Calculated properties

Experimentally, BP (zincblende, F-43m) has an electron mass of 0.67 m_e (300 K). With DFT (LDA), we obtain for wurtzite boron phosphide an average electron effective mass of 0.33 m_0.
Experimentally, Cu (Fm-3m) at ambient pressure has a volume of 11.50 Å³/atom (diffraction). With DFT-PBEsol, we obtain for Cu (Fm-3m) (at 6 GPa) a volume of 11.0 Å³/atom.
With DFT-PBEsol, we obtain for CaN2Sn (R-3m, no. 166) (remark: doubtful: the gap is so narrow that the bands may be inverted) an average electron effective mass of 0.22 m_0.
With GW (G0W0 from PBE), we obtain for half-Heusler GePdTi a computed bandgap of 0.82 eV.
Calculations on ordered HgTe0.75S0.25 (P-43m, no. 215) with DFT (LDA) yield a volume of 31.5 Å³/atom.
Calculations on Al3P2Sb (I-4m2, no. 119) with RPBE (remark: doubtful) yield an average electron effective mass of 0.35 m_0.
With DFT (r2SCAN), we obtain for Cu3Au-type Ir3Ta a computed bandgap of 0.00 eV.
Experiment gives unstrained AlN (P63mc) a shear modulus of 126 GPa (ceramic, hot-pressed), a Young's modulus of 310 GPa (ceramic, 99.8% purity) and a Poisson's ratio of 0.24 (ceramic). Calculations on wurtzite aluminum nitride (P63mc, no. 186) (+0.75% strain applied along the [11-20] axis) with DFT-PBEsol yield an arithmetic mean of the Voigt and Reuss shear moduli of 118.9 GPa, a polycrystalline Young's modulus (Hill) of 297.4 GPa, a ΔE vs. the undeformed cell of 0.558 meV/atom, an axial stress under uniaxial loading (tensile positive) of 2.321 GPa and a Poisson's ratio (Voigt–Reuss–Hill average) of 0.251.
Calculations on GaAl2AsP2 (P3m1) with GW (G0W0 from PBE) yield a computed bandgap of 2.04 eV.
With GFN1-xTB (tight binding), we obtain for germanium carbide (R-3m, no. 166) (-1.2% strain applied along the [0001] axis) a directionally averaged hole effective mass (harmonic mean) of 0.249 m_0, a ΔE vs. the undeformed cell of 1.989 meV/atom and an axial stress under uniaxial loading (tensile positive) of -4.178 GPa.
With DFT (LDA), we obtain for barium monosilicide (Cmcm, no. 63) a computed bandgap of 0.00 eV.
Measurements on BN (hexagonal (layered), P63/mmc) find a smallest direct gap of 6.42 eV (film, 300 K, photocurrent excitation spectroscopy). With GW (G0W0 from PBE), we obtain for BN (F-43m) (at 4 GPa) a computed smallest direct gap of 11.10 eV.
Experiment gives unstrained CoSi2 (Fm-3m) a resistivity of 15 μΩ cm (single crystal, 298 K, high residual resistivity from defects). Experiment gives unstrained CoSi2 (fluorite, Fm-3m) a resistivity of 15 μΩ cm (298 K, approximate). With DFT (r2SCAN), we obtain for fluorite-type cobalt disilicide (-1% strain applied along the [001] axis) a phonon-induced electrical resistivity parallel to the basal plane at 300 K of 8.768 μΩ cm, a ρph(300 K) along c of 9.047 μΩ cm, a dimensionless electron–phonon coupling λel-ph of 0.384 and an electron mean free path (EMFP) at 300 K of 11.18 nm.
Measurements on Na (P63/mmc) find a Debye temperature of 159 K (hcp, calorimetric). Measurements on Na (Im-3m) find a transverse speed of sound of 1.7 km/s (293 K). With DFT-PBEsol, we obtain for hexagonal close-packed sodium a transverse sound velocity vt of the polycrystalline aggregate of 1.664 km/s and a Debye temperature derived from elastic moduli of 169.3 K.
With PET-OMat-S (machine-learned potential), we obtain for LiPb2Sn (Fm-3m, no. 225) a lowest q = 0 optical phonon frequency ν_opt (minus sign if imaginary) of 56.44 cm-1.
With DFT-PBEsol, we obtain for Ti2AlN (P63/mmc) a formation energy from the elements of -1.29 eV atom⁻¹.